Calculated properties

Compound  Symmetry  System  Theory  Remark  Highest phonon wavenumber at q = 0 (without LO–TO splitting) [cm⁻¹]  experiment
Ba4Se2BrCl3  Cm  -  r2SCAN  without LO-TO splitting  178  -
Hg₄STe₃  #38  -  Stillinger-Weber (force field)  without LO-TO splitting  318  -
KBaSrO6I  R3  -  MACE-MPA-0 (machine-learned potential)  without LO-TO splitting  636  -
InAlMo2O8  P-3m1  -0.5% biaxial strain in the (0001) plane  PBEsol  without LO-TO splitting  1000  -
VRu₂Zn  #123  ε_[110] = -1.5%, uniaxial  PBEsol  doubtful: differences from other cells or methods may come from unequal k-meshes, smearings or other settings; without LO-TO splitting  257  -
RuAg  #221  -  HSE06  without LO-TO splitting  226  -
MnFe₇  #225  constrained to the MnNi₇ lattice  SevenNet-l3i5 (machine-learned potential)  without LO-TO splitting  163  -
CuIn₄AlTe₈  #111  -  HISS+SOC  without LO-TO splitting  324  -
Ag₂GeS₃  #9  -  PBEsol  without LO-TO splitting  400  -
Zr2MoCu  P4/mmm  on the lattice of Zr2MoAu  PBEsol  doubtful; without LO-TO splitting  208  -
scheelite-type ZrGeO₄  -  biaxially strained by +0.75% in the (001) plane  HSE06  without LO-TO splitting  796  unstrained ZrGeO4 (I41/a): highest zone-centre phonon = 802 cm⁻¹ (powder, Raman spectroscopy)
TiSSe  #31  constrained to the SnSSe lattice  r2SCAN+D3(BJ)  without LO-TO splitting  337  -
Cd₂Zn₄Se₃Te₃  #156  -  PET-OMAD-S (machine-learned potential)  without LO-TO splitting  224  -
Ba2AgSb  Fm-3m  -  r2SCAN  without LO-TO splitting  92  -
Ba₂IrCu  #160  (0001)-plane biaxial strain: +1.5%, cell clamped out of plane  PET-OMAD-S (machine-learned potential)  without LO-TO splitting  175  -
YZrAl₄  #216  -  r2SCAN  without LO-TO splitting  439  -
Zr₂C  #164  constrained to the Nb₂C lattice  r2SCAN  without LO-TO splitting  623  -
RbYIn₂F₆  #146  external pressure of 3 GPa  PET-OMat-S (machine-learned potential)  without LO-TO splitting  450  -
AgGeSb  P63mc  on the lattice of NaGeSb  PBEsol  without LO-TO splitting  161  -
CaHgCl₂  #166  +3.38% [0001]/[112̄0] shear strain  r2SCAN  without LO-TO splitting  267  -
Y₂AlInO₆  #8  biaxially strained by -1% in the (100) plane  PBEsol  without LO-TO splitting  730  -
SrPdPt₂O₆  #65  (100)-plane biaxial strain: +4.5%, cell clamped out of plane  PBEsol  without LO-TO splitting  590  -
Ge₄SnC₃  #156  -  MACE-MPA-0 (machine-learned potential)  without LO-TO splitting  633  -
MgZrPdGa  #216  -  PBEsol  without LO-TO splitting  259  -